Calculations on α-GdB<sub>3</sub>O<sub>6</sub> with PBEsol yield a volume per atom of 9.7 Å3/atom. When it is measured, the volume is 9.81 Å³/atom (diffraction).
With PBEsol, we obtain for ordered W<sub>0.5</sub>Mo<sub>0.5</sub>O<sub>3</sub> in Imma ((100) plane strained biaxially by -0.5%) a volume per atom of 13.8 Å3/atom.
Calculations on LaSc2S4I in P4/mmm with PET-MAD-S 1.6 (machine-learned potential) yield a volume per atom of 31.0 Å3/atom.
With r²SCAN+D3(BJ)+SOC, we obtain for ordered In<sub>0.75</sub>Ga<sub>0.25</sub>P in Cm a volume per atom of 24.0 Å3/atom.
With PBEsol, we obtain for Sc<sub>6</sub>NiTe<sub>2</sub> in P-62m a volume per atom of 20.9 Å3/atom.
Calculations on SnGe2SiO8 in Pmmm (-2% uniaxial strain along [010]) with rigid-ion Morse (force field) yield a volume per atom of 9.7 Å3/atom.
With rigid-ion Morse (force field), we obtain for BaCaSn<sub>2</sub>O<sub>6</sub> in Fm-3m a volume per atom of 13.5 Å3/atom.
With MACE-MPA-0 (machine-learned potential), we obtain for Ti<sub>3</sub>Hf<sub>2</sub>C<sub>2</sub>N<sub>3</sub> in Imm2 ((001) plane strained biaxially by +1%) a volume per atom of 10.9 Å3/atom.